TlSbSe2 (space group R3m) by r²SCAN -> formation energy -0.38 eV per atom
TaFeP (space group Pnma) by r²SCAN -> width of the hyperbolic range of photon energy 0.00 eV, chroma C* 3, lightness L* 79, redness a* 2, yellowness b* 2, least plasma energy over polarisations 1.62 eV
HfSeCl2 (space group Immm) by HSE06 -> calculated band gap 0.74 eV
Ba3GeTeS4 (space group R3m) by r²SCAN -> magnetic moment 0.00 μB per atom
BaRh2B2 (space group I4/mmm) by r²SCAN -> volume 17.5 Å³ per atom; vs measured: volume = 17.24 Å³/atom (diffraction)
tin(II) fluoride (space group I4mm) by r²SCAN -> calculated least direct gap 3.87 eV
indium(II) telluride (space group C2/m) by r2SCAN+rVV10 -> volume 35.5 Å³ per atom; vs measured: InTe (Fm-3m): volume = 29.22 Å³/atom (diffraction)
ZrIBr (space group P-3m1) by r2SCAN+rVV10 -> calculated band gap 0.68 eV
Zr2CuH (space group I-4m2) by r²SCAN -> density 6.73 g/cm³, energy above competing phases 54 meV/atom, cohesive energy 4.67 eV/atom, states at Fermi level 1.03 per eV per atom
hydrogen chloride (space group P6_3/mcm) by r2SCAN+rVV10 -> field gradient Vzz at Cl 30.30 10²¹ V/m², asymmetry η of the gradient at Cl 0.09, quadrupole resonance frequency of ³⁵Cl 29.96 MHz, quadrupole coupling of ³⁵Cl 59.85 MHz
Na5Li4Ta3S12 (space group P2/c) by r²SCAN -> magnetic moment 0.00 μB per atom
Ti3Te (space group Pm-3n) by PBEsol -> density 6.68 g/cm³, states at Fermi level 1.48 per eV per atom
MgAl2SiP4 (space group I-4) by r²SCAN -> magnetic moment 0.00 μB per atom
NaSnS2 (space group R-3m) by r²SCAN -> least plasma energy over polarisations 2.03 eV, share of sunlight that a flat surface absorbs 70 %, plasmonic quality −ε1/ε2 at 633 nm 0.00, reflectance at 633 nm 20 %, transmittance of daylight through a film 10 nm thick 78 %, contrast of the reflectance between polarisations at 633 nm 3 points
Nd6Ti8O25 (space group P-1) by HSE06 (remark: 4f levels left out) -> calculated least direct gap 3.84 eV
scandium monocarbide (space group Cmcm) by r²SCAN -> formation energy -0.25 eV per atom